r2SCAN meta-GGA predicts that CuSi [Immm] (at 10 GPa) has a maximum distance from Cu to its first-shell neighbors of 2.663 angstrom and a volume change of -6.687 %. TM gives Co₄ZrTaSi₄ [Cmmm] a near-Fermi-level density of states (DOS, window half-width ≈ 0.4 eV) of 0.505 states/eV per atom and a Co₂ZrSi₂–Co₂TaSi₂ mixing energy (I4/mmm endmembers as reference) of 1.869 meV atom⁻¹. r²SCAN+SOC predicts that MgAg₂Al₂ [C2/m] ((001) in-plane biaxial strain of +2.4%) has a near-Fermi-level density of states (DOS, window half-width ≈ 0.2 eV) of 0.228 states/eV per atom and an average in-plane stress (tensile positive) of 2.487 GPa. HISS gives Nb₅Cr [Cmmm] (under 15 GPa pressure) a theoretical band gap of 0.00 eV. PET-OMAD-S (machine-learned potential) gives Mg2Hg2SSe3 [P3m1] an atomic volume of 26.5 Å3/atom. PET-OMAD-S (machine-learned potential) predicts that Ta₅VN₆ [P-6] has a formation energy from the elements of -1.28 eV atom⁻¹. WC predicts that HfNbSi₂C₄ [P3m1] has an atomic volume of 12.7 Å3/atom. SevenNet-l3i5 (machine-learned potential) predicts that Rb₄TeSeS₄ [Cm] (remark: without LO-TO splitting) has a top zone-centre optical mode of 333 cm^-1. GGA-PBEsol predicts that AlZrIn₆ [P4/mmm] has a near-Fermi-level density of states (DOS, window half-width ≈ 0.2 eV) of 0.379 states/eV per atom. HSE06 hybrid DFT predicts that LiBa₄CuC₂O₁₀ [I-42m] has a cell parameter a of 5.770 angstrom, a c lattice constant of 15.26 angstrom, a volumetric mass density of 5.255 g/cm³, a mean nearest-neighbor separation of 1.802 angstrom, a minimum distance from O to its nearest neighbors of 1.277 angstrom and a maximum distance from O to its first-shell neighbors of 1.842 angstrom. GGA-PBEsol predicts that MoRh₂Cu [I4/mmm] has a second-order elastic constant C13 of 222.9 GPa, a second-order elastic constant C33 of 393.8 GPa, a second-order elastic constant C44 of 134.2 GPa, an intraband plasma frequency ω_p (isotropic average) of 5.347 eV, a free-carrier plasma energy in the ab plane of 5.197 eV and an unscreened plasma frequency along c of 5.635 eV. GGA-PBEsol gives Sc3BPb [Pm-3m] a cell parameter a of 4.631 angstrom, a volumetric mass density of 5.901 g/cm³ and a mean nearest-neighbor separation of 2.507 angstrom. When it is measured, a = 4.622 Å (diffraction).